compound	space group	system	expt.	theory	result
YIrSi	Pnma	-	-	r2SCAN	formation energy per atom -1.1 eV per atom
CsNbWO<sub>6</sub>	Ima2	-	-	r2SCAN	ρ 5.91 g/cc; formation energy with respect to competing phases -31 meV per atom; cohesive energy 6.20 eV per atom
Sr4Ti3O10	I4/mmm	-	-	r²SCAN with the gap of HSE06, with independent particles	k<sub>film</sub>(532 nm) 0.00; film refractive index at 532 nm 2.24
ZrRhIn5	P4/mmm	-	-	isotropic Eliashberg theory in r²SCAN	superconducting T<sub>c</sub> within the isotropic approximation to Eliashberg theory 0.4 K
GeSe<sub>2</sub>	R-3m	-	GeSe2 (amorphous): shear modulus = 11 GPa, Young's modulus = 27.5 GPa	r²SCAN+rVV10	G-modulus 22 GPa; Young's modulus (Y) 55 GPa
Y3Pd2Zn9	Immm	-	-	r2SCAN	bulk elastic modulus 95 GPa
MgTa<sub>2</sub>O<sub>6</sub>	Pnma	-	MgTa2O6 (P42/mnm): volume = 11.38 Å³/atom (diffraction)	HSE06	average volume per atom 12 Å3/atom
Li<sub>8</sub>PdO<sub>6</sub>	R-3	-	-	r2SCAN	formation energy per atom -1.8 eV per atom
YMoO3	Pnma	temperature: 300	-	HSE06	fraction of the scattering of heat-carrying phonons arising from four-phonon (4ph) processes in an HSE06 Boltzmann transport calculation at room temperature 25.0 %; HSE06 BTE mean free path Λ<sub>50</sub> at 50% thermal conductivity accumulation at room temperature 4.3 nm
ZnIn<sub>2</sub>GeN<sub>4</sub>	I-42m	-	-	strained cells' levels (r²SCAN, without spin-orbit coupling)	electron DP constant 4.3 eV
Pd4As3Se5	R3	-	-	r2SCAN	magnetization M 0.0 Bohr magnetons per atom
BaPo	Fm-3m	-	-	phonons at Γ and the response to a field (r²SCAN)	static permittivity entered in the AMSET transport calculation 12.1; effective polar optical phonon energy ħω_po 14 meV
Nb<sub>3</sub>GaC<sub>2</sub>	P6<sub>3</sub>/mmc	-	-	phonons alone in r²SCAN, at 300 K	electron λ<sub>mfp</sub> (300 K, r2SCAN, any SOC correction applied) 5.0 nm; electron-phonon resistivity ρ<sub>e</sub>-ph at room temperature 63.88 μΩ-cm
InGaS3	Cmc21	-	InGaS3 (P61): band gap = 2.73 eV (imaging spectroscopic ellipsometry)	HSE06+D3	calculated minimum direct band gap 3.00 eV; ρ 4.34 g/cc; formation energy with respect to competing phases -10 meV per atom
Nb<sub>2</sub>CAs MAX phase	-	-	-	r²SCAN+rVV10	G-modulus 134 GPa; Young's modulus (Y) 333 GPa
CaAs<sub>2</sub>P	P-1	-	-	HSE06	calculated electronic band gap 0.3 eV
KHgP3O9	P212121	-	-	r²SCANh	calculated minimum direct band gap 4.81 eV; ρ 4.04 g/cc; formation energy with respect to competing phases -14 meV per atom
AgMg<sub>2</sub>InSe<sub>4</sub>	Pmn2<sub>1</sub>	-	-	r2SCAN	ρ 4.48 g/cc; formation energy with respect to competing phases 7 meV per atom; cohesive energy 3.35 eV per atom
LaC	I4/mmm	-	-	r²SCAN, from the optical spectrum	intraband plasma frequency 5.01 eV
PrRhIn<sub>4</sub>	Cmcm	(150) slab	-	r²SCAN+rVV10	surface energy γ 1.2 J/m²
PrZnGa	P6<sub>3</sub>/mmc	-	-	r2SCAN	ρ 6.81 g/cc; formation energy with respect to competing phases 18 meV per atom; electronic density of states at the Fermi level N(E<sub>F</sub>) 0.38 per eV per atom
Y<sub>2</sub>ZrN<sub>3</sub>	P-3m1	(10-13) slab	-	r2SCAN	surface energy γ 1.6 J/m²
cubic Ho<sub>2</sub>O<sub>3</sub>	-	-	bulk modulus = 134 GPa (293 K)	r²SCAN+rVV10	bulk elastic modulus 163 GPa
TiO<sub>2</sub>	P-3m1	-	TiO2 (phase not stated): density = 4.25 g/cm³ (theoretical density); TiO2 (tetragonal): cohesive energy = 1905 kJ/mol, or 6.581 eV per atom (atomization energy at 0 K)	r2SCAN	ρ 3.64 g/cc; formation energy with respect to competing phases 171 meV per atom; cohesive energy 6.61 eV per atom